Calculated properties

1. TiW$_{3}$ in R$\bar{3}$m, rhombohedral: MACE-MPA-0 (machine-learned potential) volume 16 Å^3/atom
2. cubic perovskite cesium tin bromide: PBE+SOC K$_{0}$ 19 GPa
3. FeTaSe$_{4}$, two-dimensional crystal: DFT (PBEsol) DOS near E$_{F}$ (about ±0.2 eV) 0.296 states/eV per atom
4. GeSO$_{3}$ in P2$_{1}$/m, monoclinic: DFT-LDA (remark: doubtful: it includes the strain energy of another functional's geometry) ΔH$_{f}$ -1.4 eV atom⁻¹
5. tetragonal BaTiO3 in P4mm, +3% biaxial strain in the (100) plane, other dimensions held: DFT (PBEsol) lowest zone-center optical phonon frequency (negative if imaginary) -243.7 1/cm
6. ordered PbS$_{0.5}$Se$_{0.5}$ in P4/mmm, tetragonal: DFT (PBEsol) ΔH$_{f}$ -0.5 eV atom⁻¹
7. WZrS$_{4}$ in P1, triclinic: HSEsol calculated band-gap energy 0.3 eV
8. TaSbO5 in Pm: DFT (PBE) volume 14 Å^3/atom
9. ZrS$_{2}$ (zirconium disulfide) in Fm$\bar{3}$m, cubic: RPBE (remark: doubtful) DOS near E$_{F}$ (about ±0.2 eV) 0.097 states/eV per atom
10. corundum-type vanadium sesquioxide, FM: r2SCAN meta-GGA (remark: doubtful: it includes the strain energy of another functional's geometry) ΔH$_{f}$ -2.6 eV atom⁻¹; vs observed: V2O3 (R-3c): formation enthalpy -290 kcal/mol (298 K)
11. BaSrTi$_{2}$O$_{6}$ (BST50) in P4/mmm, tetragonal, +1% axial strain in the [001] direction: r2SCAN+D3(BJ) (remark: doubtful) orientationally averaged effective hole mass (harmonic average) 1.183 m_e
12. GaAlPAs in P3m1, trigonal, +0.5% isotropic strain within the (0001) plane: GLLB-SC (remark: doubtful) effective mass of electrons 0.17 m_e
13. FeB-type hafnium monosilicide, +2.4% isotropic strain within the (100) plane: DFT (PBEsol) lattice parameter along the a axis 6.709 Å, b 3.856 Å, unit-cell parameter c 5.335 Å, density ρ 9.941 g/cm3, average distance from each atom to its closest neighbor 2.606 Å, shortest bond length from Si to its first coordination sphere 2.505 Å; vs observed: HfSi (Pnma): a = 6.889, b = 3.772, c = 5.223 Å (diffraction, on the paper's own axes); unstrained HfSi (Pnma): density 10.28 g/cm³ (X-ray)
14. YNbO$_{4}$ (yttrium niobate) in P$\bar{4}$m2, tetragonal: DFT (PBE) lattice parameter along the a axis 3.592 Å, unit-cell parameter c 5.450 Å, density ρ 5.806 g/cm3, average distance from each atom to its closest neighbor 2.097 Å; vs observed: YNbO4 (β-fergusonite, C2/c): density 5.57 g/cm³ (calculated from cell)
15. PbTa$_{3}$C$_{2}$Ge$_{2}$ in Cmm2, orthorhombic: DFT (PBE) ΔH$_{f}$ 0.5 eV atom⁻¹
16. MgSnN2 in I-42d: DFT (PBEsol) orientationally averaged effective hole mass (harmonic average) 0.333 m_e
17. spinel zinc aluminum selenide: DFT (PBE) density ρ 4.729 g/cm3, average distance from each atom to its closest neighbor 2.515 Å, lattice parameter along the a axis 10.69 Å, mean bond length between the Zn site and its 4 nearest neighbours 2.490 Å; vs observed: density 4.84 g/cm³ (spinel, high-pressure phase, made at 4.5 GPa and 400 C, X-ray density), a = 10.61 Å (spinel, high-pressure phase, made at 4.5 GPa and 400 C)
18. InAl$_{2}$ in Immm, orthorhombic: PET-MAD-S 1.6 (machine-learned potential) K$_{0}$ 62 GPa
19. ferroelectric orthorhombic hafnium oxide, at a pressure of 7.5 GPa: DFT (PBEsol) calculated band-gap energy 4.4 eV; vs observed: HfO2 (monoclinic, P21/c) at ambient pressure: band gap 5.8 eV
20. awaruite (FeNi$_{3}$), +0.5% axial strain in the [001] direction: WC total magnetic moment per atom 1.2 μB per atom; vs observed: unstrained FeNi3 (Cu3Au type, Pm-3m): saturation moment per atom 1.2 μB (ordered, approximate)
21. NbSSe, two-dimensional crystal, +3% in-plane biaxial strain: r2SCAN meta-GGA DOS near E$_{F}$ (about ±0.2 eV) 0.969 states/eV per atom
22. NbWIr6 in P-6m2, -2% uniaxial strain along [0001]: revPBE DOS near E$_{F}$ (about ±0.2 eV) 0.422 states/eV per atom
23. SnSiNSb in P3m1, trigonal, at a pressure of 4 GPa: DFT-LDA volume 22 Å^3/atom
24. ferroelectric lithium tantalate: MACE-MPA-0+D3(BJ) (machine-learned potential) volume 11 Å^3/atom; vs observed: volume 10.56 Å³/atom (diffraction)
25. K$_{6}$CSe in P$\bar{6}$m2, hexagonal, at a pressure of 12 GPa: SCAN DOS near E$_{F}$ (about ±0.2 eV) 0.408 states/eV per atom
26. Ru$_{3}$Rh in Pm$\bar{3}$m, cubic: DFT (PBEsol) (remark: without LO-TO splitting) top zone-centre optical mode 182 1/cm
27. SnZrGe$_{2}$O$_{8}$ in Pmm2, orthorhombic: PBE+D3(BJ) density ρ 6.072 g/cm3, average distance from each atom to its closest neighbor 1.941 Å, lattice parameter along the a axis 3.217 Å, b 3.674 Å, unit-cell parameter c 11.18 Å, mean bond length between the Sn site and its 4 nearest neighbours 2.001 Å
28. CdZnSn$_{2}$O$_{6}$ in R3, rhombohedral, -2.25% (10$\bar{1}$0) biaxial strain, out-of-plane dimension fixed: MACE-MPA-0+D3(BJ) (machine-learned potential) energy difference ΔE with respect to the unstrained lattice 13.11 meV/atom, avg. in-plane stress (+ = tension) -8.045 GPa
29. Sc3InGa2N6 in C2, on the lattice of Sc3InAl2N6: DFT-LDA orientationally averaged effective hole mass (harmonic average) 0.572 m_e
30. AgPO$_{3}$ (silver metaphosphate) in R3m, rhombohedral: optB88-vdW volume 13 Å^3/atom; vs observed: AgPO3 (P21/c): volume 13.24 Å³/atom (293 K, diffraction)
31. ScYAl$_{2}$O$_{6}$ in R32, rhombohedral: DFT (PBE) volume 10 Å^3/atom
32. Ga$_{2}$V$_{2}$O$_{7}$ in Fd$\bar{3}$m, cubic: r2SCAN meta-GGA largest single-site spin moment (m$_{max}$) 0.900 Bohr magnetons